Simulation summary

compound & space group & system & functional & remark & result & experiment \\
\hline
gallium orthotantalate & Cmc2$_{1}$ & - & revPBE & doubtful & hole mass (harmonic mean over directions) 1.566 m_e & - \\
GeAsSe & - & sheet & PBE+D3(BJ) & - & ionization energy 5.52 eV & - \\
face-centered cubic iridium & - & - & GGA-PBEsol & - & density of states within about 0.4 eV of the Fermi level 0.942 states/eV per atom; Drude plasma energy (mean over directions) 10.68 eV; resistivity times mean free path, ρλ (mean over directions) 3.678 10⁻¹⁶ Ω m² & Ir (Fm-3m): product of resistivity and mean free path = 3.8 10⁻¹⁶ Ω m² (film, 295 K, by Fuchs' model, Fuchs-Sondheimer fit of resistivity against thickness) \\
(110) FeMn surface & P4/mmm & 3.4-Å-thick slab & GGA-PBEsol & doubtful & surface energy 3.72 J/m2 & - \\